DFT results

1. BN (P-6m2), nanosheet, 1L nanosheet: DFT (LDA) computed minimum direct band gap 4.542 eV [experiment: BN (hexagonal (layered), P63/mmc): smallest direct gap 6.42 eV (film, 300 K, photocurrent excitation spectroscopy)]
2. SnGeSTe (R3m), (11-20) surface, 8.3 Å film: HSE06@PBE computed minimum direct band gap 1.190 eV
3. SnO2 (P6_3mc): r2SCAN+D3(BJ) computed minimum direct band gap 2.390 eV [experiment: SnO2 (P42/mnm): band gap 3.6 eV (n-type)]
4. Al3PAs2(11-20) surface (P3m1), 7.9 Å thick film: DFT-PBEsol computed minimum direct band gap 1.328 eV
5. GaAl2P3(11-20) surface (P3m1), 9.7 Å thick film: revPBE computed minimum direct band gap 1.192 eV
6. NaNbSeS(11-20) surface (P-6m2), 8.5 Å thick film: HSEsol computed minimum direct band gap 0.643 eV
7. CuInO2(11-20) surface (P3m1), 6.9 Å thick film: DFT-PBEsol (remark: doubtful: the gap is so narrow that the bands may be crossed or inverted) computed minimum direct band gap 0.031 eV
8. Sc2InN3 (P-3m1): rev-vdW-DF2 computed minimum direct band gap 2.105 eV
9. InS (P63/mmc), sheet, 1 layer: HSE06@PBE computed minimum direct band gap 2.714 eV [experiment: bulk InS (Pnnm): smallest direct gap 2.44 eV (single crystal, 300 K, optical measurements)]
10. ordered Ge0.5Si0.5O2(110) surface (C222_1), 5.0 Å thick film: DFT-PBE computed minimum direct band gap 4.395 eV
11. ordered Al0.5Ga0.5N(11-20) surface (P3m1), 6.3 Å thick film: HSE06@PBE computed minimum direct band gap 3.398 eV
12. ZrAsBr (P3m1): vdW-DF-cx computed minimum direct band gap 1.617 eV
13. ordered Ga0.5Al0.5As(11-20) surface (P3m1), 4.0 Å thick film: GLLB-SC computed minimum direct band gap 3.380 eV
14. 2H-SiC(10-10) surface (P6_3mc), H-capped slab of thickness 10.7 Å: PBE+D3 computed minimum direct band gap 3.028 eV [experiment: bulk SiC (cubic, F-43m): smallest direct gap 6.0 eV (300 K)]
15. Mg3Zn2CdTe6 (P31m), (10-10) surface, 6.7 Å film: DFT (r2SCAN) computed minimum direct band gap 2.868 eV
16. α-GeS, nanosheet, 1L nanosheet: GLLB-SC computed minimum direct band gap 3.163 eV [experiment: bulk GeS (Pnma): smallest direct gap 1.6 eV (single crystal, room-temperature absorption)]
17. GaBP2(11-20) surface (P3m1), 3.5 Å thick film: PBE+D4 computed minimum direct band gap 1.349 eV
18. ordered Al0.75In0.25As0.25Sb0.75(11-20) surface (R3m), 13.0 Å thick film: HSEsol computed minimum direct band gap 0.777 eV
19. ordered AlP0.5As0.25Sb0.25(010) surface (Cm), 10.1 Å thick film: HSE06@PBE computed minimum direct band gap 1.540 eV
20. GaPO4 (C222_1): HSE06@PBE computed minimum direct band gap 6.509 eV [experiment: GaPO4 (P3121): band gap 7.1 eV]
21. ZnCl2 (R-3m), sheet, 1 layer: rev-vdW-DF2 computed minimum direct band gap 4.442 eV
22. galena (PbS) (Fm-3m), (110) slab, 8.3 Å thick film: HSEsol computed minimum direct band gap 1.940 eV [experiment: bulk PbS (rocksalt, Fm-3m): smallest direct gap 0.41 eV (300 K)]
23. CdZrN2 (R-3m), (10-10) surface, 3.8 Å film: HSE06@PBE computed minimum direct band gap 1.282 eV
24. Bi3SbTe6 (Cm), nanosheet, 1L nanosheet: DFT (LDA) computed minimum direct band gap 1.117 eV
25. CaCdBr4 (P2/m), nanosheet, layer count 3: DFT (LDA) computed minimum direct band gap 3.145 eV
26. Na2CoGaO4(010) surface (C2/m), 7.3 Å thick film: hybrid DFT (HSE06) (remark: doubtful: the step to a band edge, which was taken from another method's bands, may not hold here) computed minimum direct band gap 2.626 eV
27. monoclinic ZnWO4: hybrid DFT (HSE06) computed minimum direct band gap 4.300 eV
28. ordered In0.25Al0.5Ga0.25As0.75Sb0.25(010) surface (Cm), 6.2 Å thick film: DFT (LDA) computed minimum direct band gap 0.476 eV
29. cubic CdSe(110) surface (F-43m), 11.0 Å thick film: HSE06@PBE computed minimum direct band gap 1.911 eV [experiment: bulk CdSe (zincblende, F-43m): band gap 1.7 eV (300 K)]
30. Au2O3 (Fdd2): HSE06@PBE computed minimum direct band gap 2.774 eV
31. ZrSSe (C2/m), nanosheet, 1L nanosheet: HSE06@PBE computed minimum direct band gap 1.626 eV
32. alpha-LiGaO2 (R-3m), (11-20) surface, 8.7 Å film: HSE06@PBE computed minimum direct band gap 4.293 eV [experiment: LiGaO2 (Pna21): optical gap 5.6 eV (at an unstated temperature, on a sample made by ion exchange)]